Computed values

Within r2SCAN+D3(BJ), Sc2GeI2 (R-3m) is found to have a mean atomic volume of 28.2 Å3/atom.
Within PET-OMat-S (machine-learned potential), monoclinic Bi2O6W (C2/m, monoclinic) is found to have a mean atomic volume of 14.4 Å3/atom. Experimentally, Bi2O6W (C2/m) has a volume of 14.40 Å³/atom (diffraction).